Computed values

According to r²SCAN, Ag₂CaTe₂ (space group P3̄m1) (using the SrAg₂Te₂ cell parameters) has a computed min. direct gap of 1.354 eV.
At the HSE level, In₂Si₂S₃O₃ (space group P1) shows a computed min. direct gap of 2.840 eV.
According to HSE, CuYBaS₃ (space group Cmcm) has a computed min. direct gap of 2.407 eV.
At the GGA-PBEsol level, KCN (space group Pmmn) shows a computed min. direct gap of 5.270 eV.
According to GW (G0W0@HSE06), AuKGe₂ (space group P4/mmm) has a computed min. direct gap of 1.571 eV.
At the MN12-SX level, RuZrLiP (space group F4̄3m) shows a computed min. direct gap of 2.590 eV.
At the HSE level, B3 BeS (+2% (110) biaxial strain, out-of-plane dimension fixed) shows a computed min. direct gap of 6.479 eV.
At the HSE level, HgBaF₄ (space group P4/mmm) shows a computed min. direct gap of 4.265 eV and a median optical excitation energy of 14.15 eV.
At the HSE level, ordered Ga₀.₂₅Al₀.₇₅N (space group Amm2) (-1% [100] uniaxial strain) shows a computed min. direct gap of 4.479 eV. In experiments on Ga0.25Al0.75N (alloy, wurtzite, P63mc), the band gap is 5.25 eV (film, 300 K, deep-UV photoluminescence).
At the r2SCAN0 level, ordered In₀.₅Ga₀.₅As (space group P3m1) shows a computed min. direct gap of 1.227 eV. When In0.5Ga0.5As (alloy, F-43m) is measured, the band gap is 0.72 eV (polycrystal, 300 K, direct, n = 5e16 to 2.5e18 cm-3, photoconductivity).
According to TASK, As4Se3 (space group Pnma) has a computed min. direct gap of 2.070 eV.
At the HSE level, In2GaSb3 (space group Cmc21) shows a computed min. direct gap of 0.314 eV.
At the DD-RSH-CAM level, ZrLiNO (space group P6̄m2) shows a computed min. direct gap of 3.350 eV.
According to DSH, ordered AlAs₀.₅Sb₀.₅ (space group Pmn2₁) (at a pressure of 4.5 GPa) has a computed min. direct gap of 1.386 eV.
At the DD-r2SCANH level, WN2 (space group Fd-3m) (+2.4% biaxial strain in the (001) plane) shows a computed min. direct gap of 1.156 eV.
According to GW (G0W0@HSE06), In₂AgAsS₂ (space group I4̄m2) (at a pressure of 2 GPa) has a computed min. direct gap of 0.993 eV.
According to GW (G0W0@PBE), LiBeAs (space group P4/nmm) (-1.5% biaxial strain in the (100) plane) has a computed min. direct gap of 1.847 eV.
At the HSE level, SrPb2O2I2 (space group C2/m) shows a computed min. direct gap of 3.454 eV.
According to r2SCAN+rVV10, ordered Sn₀.₂Ge₀.₄Si₀.₄ (space group R3m) (remark: doubtful: the gap is so narrow that the bands may be crossed or inverted) has a computed min. direct gap of 0.143 eV.
At the GGA-PBEsol level, Zn₄Cd₃Se₇ (space group R3m) (+2% (0001) biaxial strain, out-of-plane dimension fixed) shows a computed min. direct gap of 0.597 eV.
According to HSE, ordered Sn₀.₄Ge₀.₆Se₀.₄Te₀.₆ (space group R3m) has a computed min. direct gap of 0.771 eV.
At the GLLB-SC level, GaSc₂N₃ (space group I4/mmm) (at a pressure of 6 GPa) shows a computed min. direct gap of 1.933 eV.
At the HISS+SOC level, Rb3Cd2Cl7 (space group I4/mmm) shows a computed min. direct gap of 5.194 eV, a Hill shear modulus of 10.80 GPa, a VRH-averaged elastic modulus E of 28.37 GPa, an elastic tensor component C11 of 48.48 GPa, an elastic tensor component C12 of 12.69 GPa and an elastic tensor component C13 of 15.67 GPa.
According to HSEsol, SnAg₂MgSe₄ (space group I4̄2m) has a computed min. direct gap of 0.915 eV.